DFT results

At the PBE+D3(BJ) level, ordered W$_{0.5}$Mo$_{0.5}$S$_2$ (P$\bar{6}$m2, hexagonal) (at a pressure of 1.5 GPa) shows a change in cell volume of -2.550 %.
At the rev-vdW-DF2 level, CoTe$_2$ (cobalt ditelluride) (P6$_3$/mmc, hexagonal) shows a volume per atom of 23 Å^3/atom. Measurements on CoTe2 (Pnnm) find a volume of 21.60 Å³/atom (diffraction).